First-principles data

formula  space group  case  method  remark  result  lab value
In6Pd5  C2/m  v_Pd^{0} defect (site 2 of 3), 33-atom supercell  SG4  -  density of electronic states g(E) within roughly 0.4 eV on either side of the Fermi level 0.357 states/eV per atom  -
MgZnO2  Cmmm  neutral Zn vacancy (site 2 of 2), 24-atom cell  AK13  doubtful  net magnetic moment of the simulation cell (spin only) 0.260 μ_B; maximum spin magnetic moment on a single atom 0.192 μ_B  -
AgZr2Sc6(10-10) surface  P-62m  14.6 Å thick film  BEEF-vdW  -  density of electronic states g(E) within roughly 0.2 eV on either side of the Fermi level 1.499 states/eV per atom  -
Pd7Nb(100) surface  I4/mmm  7.8 Å thick film  vdW-DF3-opt1  doubtful: it includes the strain energy of another functional's geometry  specific surface energy 2.1 J m-2  -
Sn4CuCo3Ag2Ni6  Cm  -  GGA-PBEsol  -  density ρ 9.944 g/cm³; mean NN distance 2.573 Å; cell parameter a 9.365 Å; lattice constant b 8.595 Å; c 7.088 Å; β (conventional cell) 131.3 degrees  -
Mo2SeTe3  C2/m  sheet, 1 layer  LDA  doubtful  ionization potential (IP) 5.1 eV  -
SrScPt2Zn  I-4m2  (100) surface, 4.2 Å film  HSE06  -  calculated bandgap energy 0.0 eV  -
CsHgInCl6  P312  (11-20) surface, 6.8 Å film  HSE06  -  ionization potential (IP) 8.4 eV  -
LuH2O2Cl  Pnma  S_O defect (site 1 of 2), 1 in every 16 substituted  HSE06  -  calculated maximum gap around the Fermi energy 5.576 eV; calculated energy separation between the highest filled and lowest empty states 5.576 eV  -
Cu2Mg  P6_3/mmc  v_Cu^{0} defect (site 1 of 2), Cu-rich limit, 36-atom supercell  LDA  doubtful: it includes the strain energy of another functional's geometry  ΔEf 1.3 eV  -
CuRh2W  -  film with its surfaces parallel to the (100) planes, ~8 Å slab cut parallel to {110} of the tetragonal parent structure, with Ni occupying the outermost Cu sites  BEEF-vdW  -  E_vac − EF 5.0 eV  -
AlNiPdTi  F-43m  Ti_Ni^{0} defect, 32-atom supercell  HISS  -  density of electronic states g(E) within roughly 0.4 eV on either side of the Fermi level 0.383 states/eV per atom; spin polarization around the Fermi energy 4.92 %; net magnetic moment of the simulation cell (spin only) 9.265 μ_B; maximum spin magnetic moment on a single atom 1.553 μ_B  -
L12 PtNi3  Pm-3m  (111) surface, 6.2 Å film  r²SCAN  -  E_vac − EF 4.9 eV  -
PH4Br  P4/nmm  atomically thin sheet, 1L  TASK  -  ionization potential (IP) 6.7 eV  -
LiSc2NbN4  Fmm2  Bi substituting for Sc, 1 in 8  B3PW91  -  calculated maximum gap around the Fermi energy 2.217 eV; calculated energy separation between the highest filled and lowest empty states 2.217 eV  -
Fe6ScGe4(0001) surface  R-3m  19.6 Å thick film  r²SCAN  not the ground state  specific surface energy 1.6 J m-2  -
MgAg2SiSSe3  Cm  -  HSE06  -  cell parameter a 8.014 Å; lattice constant b 8.119 Å; c 7.203 Å  -
MgCuZn2Se4  I-42m  (100) surface, 8.4 Å film  HSE06  doubtful: it includes the strain energy of another functional's geometry  specific surface energy 0.7 J m-2  -
Sc4AsTe3  Cmmm  Al_As defect, 1 in every 4 substituted  BEEF-vdW  doubtful: it includes the strain energy of another functional's geometry  energy of substitution 2.4 eV  -
Sc4PTeS2  Imma  -  r²SCAN  -  density ρ 4.116 g/cm³; mean NN distance 2.667 Å; cell parameter a 7.676 Å; lattice constant b 10.93 Å; c 7.740 Å; average nearest-neighbor distance around Te (CN = 6) 2.731 Å  -
SnCdO3(010) surface  P2_1/m  8.1 Å thick film  HSEsol  -  calculated minimum direct band gap 2.244 eV  bulk SnCdO3 (Pnma): optical gap 3.0 eV (at an unstated temperature)
CdBr2  R-3m  sheet, 2 layers  HSE06+D3  -  calculated bandgap energy 4.3 eV  -
L21 GaNi2Ta  -  -  GGA-PBEsol  -  V/N 13 Å^3/atom  volume 13.05 Å³/atom (diffraction)
GaIn2Sc2N5  R-3m  In_Sc^{0} defect, 30-atom host supercell, chemical potentials taken from the elemental phases  HSE06  -  ΔEf 4.9 eV  -